Simulation summary

hybrid DFT (HSE06) run on CuAu-ordered GaAlN2 [P-4m2, no. 115] finished: calculated smallest direct gap = 3.945 eV
GLLB-SC run on tetragonal BaSrTi2O6 (BST50) [P4/mmm, no. 123] finished: calculated smallest direct gap = 4.015 eV [experimental value: BaSrTi2O6 (alloy, Pm-3m): smallest direct gap 3.96 eV (film, optical transmittance)]
GLLB-SC run on rhombohedral CaAl2HfO6 [R32, no. 155], under 5 GPa finished: calculated smallest direct gap = 6.820 eV
r²SCAN0 run on B3PAsSb [P3m1] finished: calculated smallest direct gap = 3.091 eV
PBE+D3(BJ) run on tetragonal In7AlP8 [P-42m, no. 111] finished: calculated smallest direct gap = 0.976 eV
GW (G0W0 from PBE) run on rock-salt strontium sulfide finished: calculated smallest direct gap = 4.474 eV [experimental value: smallest direct gap 4.83 eV (NaCl type, single crystal, 2 K, direct gap at X point)]
DFT (LDA) run on monoclinic TiSi2O6 [C2, no. 5] finished: calculated smallest direct gap = 4.321 eV
DFT-PBE run on MoSeTe, nanosheet finished: calculated smallest direct gap = 1.270 eV
DFT (LDA) run on TlO4Cl [F-43m], +1.5% biaxial strain in the (001) plane finished: calculated smallest direct gap = 4.304 eV
PBE0@PBE run on HfZr3O8 [P-4m2] finished: calculated smallest direct gap = 6.899 eV
DFT (LDA) run on rock-salt barium oxide finished: calculated smallest direct gap = 1.962 eV [experimental value: smallest direct gap 3.98 eV (NaCl type, single crystal, 2 K, direct gap at X point)]
HSEsol run on monoclinic Y3Sc2In3N8 [Pm, no. 6], -1.5% axial strain in the [010] direction finished: calculated smallest direct gap = 2.363 eV